Computed values

crystal; space group; functional; remark; magnetic moment [μB/atom]; expt.
niobium beryllium boride Nb3Be3B; No. 63; r²SCAN; -; 0.00; -
Ge3Se4; P212121; r²SCAN+rVV10; -; 0.00; -
Gd2ZrO5; P21/c; HSE06; the magnetic order is undecided; 0.00; -
uranium zirconium carbide UZrC2; No. 166; LDA; -; 0.00; -
ordered Bi2Te2.5S0.5; No. 8; r²SCAN+D4; -; 0.00; -
cerium hafnium oxide CeHf3O8; No. 2; r²SCAN; -; 0.00; -
MgRhSi; Pnma; r²SCAN; -; 0.00; -
kotulskite (palladium monotelluride); -; revTPSS; -; 0.00; -
GdCrO4 (gadolinium chromate(V)); No. 141; r²SCAN+U; -; 1.33; saturation moment per atom = 1.312 μB (powder, 4 K, SQUID magnetometry at 9 T)
SrCoGe3; I4mm; r²SCAN+rVV10; -; 0.00; -
CuLa2LiO16W4; No. 1; HSE06; -; 0.00; -
lithium palladium arsenide LiPd7As2; No. 139; r²SCAN; -; 0.00; -